[LAK] C1 Lu3 Sn1 (Pm-3m, no. 221): N(E) within ~0.2 eV of EF = 0.383 states/eV per atom
[DFT (PBEsol)] C2 Nb1 W2 (R-3m, no. 166): N(E) within ~0.2 eV of EF = 0.406 states/eV per atom, shear modulus (VRH average) = 166.4 GPa, E_VRH = 427.5 GPa, elastic constant C11 = 577.5 GPa, elastic constant C12 = 184.1 GPa, elastic constant C13 = 224.5 GPa
[DFT (PBEsol)] B1 Rh2 (Pnnm, no. 58): N(E) within ~0.2 eV of EF = 0.845 states/eV per atom, shear modulus (VRH average) = 67.25 GPa, E_VRH = 185.9 GPa, ħω_p (directional average) = 4.599 eV, (ρλ)_avg over directions = 9.800 10⁻¹⁶ Ω m², Poisson's ratio (Hill) = 0.382
[hybrid DFT (HSE06)] Ge1 Ir1 Ti1 (P-6m2, no. 187): N(E) within ~0.2 eV of EF = 0.493 states/eV per atom, average band velocity magnitude at EF = 5.688 10⁵ m/s, shear modulus (VRH average) = 88.17 GPa, E_VRH = 233.3 GPa, elastic constant C11 = 405.1 GPa, elastic constant C12 = 238.8 GPa
[optB86b-vdW] NbNiCu2 (Pmmn): N(E) within ~0.2 eV of EF = 0.628 states/eV per atom
[DFT (PBEsol)] In1 La2 Si1 (Amm2, no. 38): N(E) within ~0.2 eV of EF = 1.011 states/eV per atom, average band velocity magnitude at EF = 2.289 10⁵ m/s, shear modulus (VRH average) = 27.68 GPa, E_VRH = 71.82 GPa, ħω_p (directional average) = 2.700 eV, (ρλ)_avg over directions = 19.03 10⁻¹⁶ Ω m²
[TM] Ru5 W1 (P-62m, no. 189): N(E) within ~0.2 eV of EF = 0.770 states/eV per atom
[rSCAN] Al3 Cu1 Sc2 (R-3m, no. 166): N(E) within ~0.2 eV of EF = 0.698 states/eV per atom
[DFT (LDA)] S2 Se1 Te1 Ti2 (P3m1, no. 156): N(E) within ~0.2 eV of EF = 0.394 states/eV per atom
[DFT (PBEsol)] Cu1 La1 Ni1 Sc1 (Amm2, no. 38), in the LaYNiCu lattice: N(E) within ~0.2 eV of EF = 0.925 states/eV per atom, ħω_p (directional average) = 3.507 eV, (ρλ)_avg over directions = 13.86 10⁻¹⁶ Ω m²
[DFT (LDA)] BeCuSn2As4 (I-42m): N(E) within ~0.2 eV of EF = 0.481 states/eV per atom
[r2SCAN+SOC] TaZrV2N4 (Pmm2): N(E) within ~0.2 eV of EF = 0.528 states/eV per atom
[HSE12] Cu1 Ge1 P2 (I-42d, no. 122), +2% (001) biaxial strain: N(E) within ~0.2 eV of EF = 0.365 states/eV per atom, elastic strain energy = 3.848 meV/atom, mean in-plane stress σ∥ (positive = tensile) = 1.825 GPa
[HSE12] Ir1 Sn2 (I4/mcm, no. 140): N(E) within ~0.2 eV of EF = 0.211 states/eV per atom, total-energy difference E − E_Fm-3m = 76.19 meV/atom
[rSCAN] PdAl (P213): N(E) within ~0.2 eV of EF = 0.257 states/eV per atom
[vdW-DF2] Ni3 Si2 Sr1 (P6/mmm, no. 191): N(E) within ~0.2 eV of EF = 0.677 states/eV per atom
[DFT (PBEsol)] Cd1 Sn2 Y1 (P4/mmm, no. 123): N(E) within ~0.2 eV of EF = 0.425 states/eV per atom, average band velocity magnitude at EF = 7.348 10⁵ m/s, shear modulus (VRH average) = 25.22 GPa, E_VRH = 67.19 GPa, elastic constant C11 = 88.92 GPa, elastic constant C12 = 61.21 GPa
[DFT (LDA)] Ga1 In3 N3 Sb1 (Pmm2, no. 25): N(E) within ~0.2 eV of EF = 0.142 states/eV per atom
[DFT (PBEsol)] Co4 N1 (Pm-3m, no. 221), biaxially strained by +2.4% in the (001) plane, cell otherwise fixed: N(E) within ~0.2 eV of EF = 1.352 states/eV per atom, spin polarization around the Fermi energy = -80.65 %, highest spin magnetic moment among all atomic sites = 1.951 μ_B, elastic strain energy = 19.93 meV/atom, mean in-plane stress σ∥ (positive = tensile) = 12.57 GPa [measured: Co4 N1 (Pm-3m): ordered moment = 1.75 μB (film, for Co, 17 K, polarised neutron reflectivity at 0.5 T)]
[MS2] Mo2 Pt1 Rh1 (P4/mmm, no. 123): N(E) within ~0.2 eV of EF = 0.642 states/eV per atom, average band velocity magnitude at EF = 4.964 10⁵ m/s
[PBEsol+D3(BJ)] Ag1 La2 Sr1 (P4mm, no. 99): N(E) within ~0.2 eV of EF = 1.084 states/eV per atom
[r2SCAN+rVV10+SOC] Co2 Mo1 (Cmcm, no. 63), under 5 GPa pressure: N(E) within ~0.2 eV of EF = 0.990 states/eV per atom
[AM05] C2 Mo1 Si1 (P63mc, no. 186): N(E) within ~0.2 eV of EF = 0.341 states/eV per atom
[DFT (LDA)] D1a WNi4: N(E) within ~0.2 eV of EF = 0.887 states/eV per atom
[DFT (PBEsol)] Ba1 Ni2 Si1 (Pmmn, no. 59): N(E) within ~0.2 eV of EF = 0.471 states/eV per atom, shear modulus (VRH average) = 24.97 GPa, E_VRH = 66.92 GPa, Poisson's ratio (Hill) = 0.340, polycrystalline longitudinal sound velocity = 4.104 km s⁻¹, S-wave velocity of the polycrystalline material = 2.021 km s⁻¹
[hybrid DFT (HSE06)] Cu3 Ir4 (R3, no. 146), under 5 GPa pressure: N(E) within ~0.2 eV of EF = 0.659 states/eV per atom
[DFT (PBEsol)] Ni1 Zn1 Zr2 (P4/mmm, no. 123): N(E) within ~0.2 eV of EF = 1.012 states/eV per atom, average band velocity magnitude at EF = 2.715 10⁵ m/s, shear modulus (VRH average) = 29.71 GPa, E_VRH = 82.95 GPa, elastic constant C11 = 166.0 GPa, elastic constant C12 = 120.4 GPa
[optB88-vdW] Al1 Ir1 Ti1 W1 (F-43m, no. 216): N(E) within ~0.2 eV of EF = 1.291 states/eV per atom, average band velocity magnitude at EF = 2.929 10⁵ m/s, spin polarization around the Fermi energy = -4.09 %, highest spin magnetic moment among all atomic sites = 0.233 μ_B
[optPBE-vdW] Cu1 Nb2 Sn1 (P4/mmm, no. 123): N(E) within ~0.2 eV of EF = 0.458 states/eV per atom
[rev-vdW-DF2] SnSe (Fmm2): N(E) within ~0.2 eV of EF = 0.081 states/eV per atom
[rMS-RPBEl] CaMgAgY (F-43m), +1.2% uniaxial strain along [110]: N(E) within ~0.2 eV of EF = 0.798 states/eV per atom, average band velocity magnitude at EF = 4.321 10⁵ m/s, elastic strain energy = 0.608 meV/atom, uniaxial normal stress (compression negative) = 0.622 GPa
[revTPSS] Al1 Mo1 (Cmcm, no. 63): N(E) within ~0.2 eV of EF = 0.709 states/eV per atom, average band velocity magnitude at EF = 3.555 10⁵ m/s